The (1 0 0) surface of Zr2Se (space group Pnnm, no. 58) was studied in r²SCAN, where its specific surface energy equals 1.17 J/m^2.

Within HSE06 (on a learned potential's structures, which DFT didn't relax again where its forces were small, with any size correction from that potential's own relaxations, and in HSE06's lattice), Mg9Ni6Ga4O21 (space group P1, no. 1) is found to have a HSE06 diffusion barrier for interstitial copper along the most favourable path of 2.20 eV.

Within r²SCAN, interstitial H in MgGa3Te4 (space group P-3m1) is found to have a H binding energy (one added atom) of -1.23 eV, a lattice volume expansion due to a single hydrogen interstitial of 17.3 Å³ and a change in total cell magnetisation on addition of one hydrogen atom of 0.00 Bohr magnetons.

Within r²SCAN, Nb3GaSi5 (space group C2, no. 5) is found to have a bulk elastic modulus of 176 GPa.

Neutral Va_Sr in Sr2ThSi4O12 (space group P4/nbm, no. 125) was studied in GGA-PBEsol (remark: unsure), where its change in net magnetic moment per vacancy equals 0.00 Bohr magnetons.

The (021) surface of ThSi (space group Cmcm) was studied in r2SCAN+rVV10, where its specific surface energy equals 1.30 J/m^2.

Ta2WSn (space group P4/nmm, no. 129) was studied in r²SCAN, where its enthalpy of formation equals 0.06 eV per atom.

silicon hexaboride (space group R-3m, no. 166) was studied in r²SCAN, where its atomic volume equals 9.3 Å³ per atom. When SiB6 (Pm-3m) is measured, the volume is 10.06 Å³/atom (diffraction).

Bi3O4F (space group I23) was studied in r²SCAN, where its ρ_calc equals 8.74 g/cm^3, its energy above the convex hull of competing phases equals 4 meV per atom and its cohesive energy equals 3.91 eV per atom.

Within r²SCAN, ScPtIn (space group P-62m, no. 189) is found to have a bulk elastic modulus of 120 GPa.

KNa11BiNb3O16 (space group P1) was studied in r²SCAN, where its atomic volume equals 12.8 Å³ per atom.

Ni2Pt3Hg2 (space group Cmmm) was studied in r²SCAN, where its atomic volume equals 15.8 Å³ per atom.

NaSrAlH2F4 (space group P3) was studied in derived from HSE06, and from the study of self-trapping (r2SCAN+rVV10, with the carrier's self-interaction removed), with any spin-orbit correction, where its calculated conduction band minimum relative to the small hole polaron level, with any spin-orbit correction to Eg equals 0.98 eV.

Mg3HgTe4 (space group P-43m, no. 215) was studied in r2SCAN+rVV10, where its net magnetization equals 0.00 Bohr magnetons per atom.

Within r²SCAN, Li4Pt7As6 (space group Im-3m) is found to have a bulk elastic modulus of 126 GPa.

Pd2AlO6 (space group P42/mnm, no. 136) was studied in r²SCAN, where its net magnetization equals 0.11 Bohr magnetons per atom.